First-principles data

At the PBE+D3(BJ) level, NbWMo2S8 (space group P3m1) (+2% isotropic strain within the (0001) plane) shows an energy relative to the unstrained cell of 11.05 meV/atom and a mean in-plane stress, positive in tension of 5.122 GPa.
According to GGA-PBEsol, Mg6S2Se3Te (space group P3m1) has a formation energy of -1.2 eV per atom.
At the WC level, Zr3Ge3N8 (space group R3) (+1.6% isotropic strain within the (0001) plane) shows a calculated band gap of 0.9 eV.
According to GGA-PBE, a sheet of GeSnSe4 has an electron affinity of 5.6 eV.
According to GGA-PBEsol, WTcO6 (space group P4/mmm) has a volume of 13 Å³ per atom.
According to MACE-MPA-0 (machine-learned potential), PtCu3As2 (space group P-4m2) has a lowest optical phonon at the zone centre (negative if imaginary) of 41.28 cm⁻¹.
According to PET-OMAD-S (machine-learned potential), Au2PdIn3Sn6 (space group Cm) (-1.5% isotropic strain within the (100) plane) has a volume of 25 Å³ per atom.
At the GGA-PBE level, BaCaH4 (space group Pmn21) shows an electron effective mass of 1.06 electron masses.
According to r²SCAN+D3(BJ), HfSn3S8 (space group C2/m) (+1% isotropic strain within the (100) plane) has an electron effective mass of 0.49 electron masses.
At the GGA-PBE level, RuCoNi2Si8 (space group P2/m) (P = 7.5 GPa) shows a volume of 13 Å³ per atom.
At the GGA-PBEsol level, PtCo3SnS2 (space group R-3m) (+0.8% strain applied along the [0001] axis) shows a volume of 15 Å³ per atom.
At the rSCAN level, LiRhPtBi (space group F-43m) shows a mean Fermi velocity of 3.026 10⁵ m/s.
According to r²SCAN, hexagonal La2O3 (space group P-3m1) (-1.6% isotropic strain within the (0001) plane) (remark: doubtful) has a hole mass (harmonic mean over directions) of 1.383 m_e.
According to GGA-PBEsol, Cr2VTe4 (space group C2/m) (-2% biaxial strain in the (001) plane) has a longest distance from Cr to its first shell of neighbours of 2.947 Å and a strain normal to the (001) plane of 1.063 %.
At the r²SCAN level, hcp Sc shows a volume of 25 Å³ per atom. Experimentally, it has a volume of 24.97 Å³/atom (diffraction).
According to MACE-MPA-0+D3(BJ) (machine-learned potential), BaCaTi2O6 (space group P4/mmm) (P4/mmm ordered phase, 67% dissimilar pairs) has an energy relative to the Fm-3m order of -5.781 meV/atom.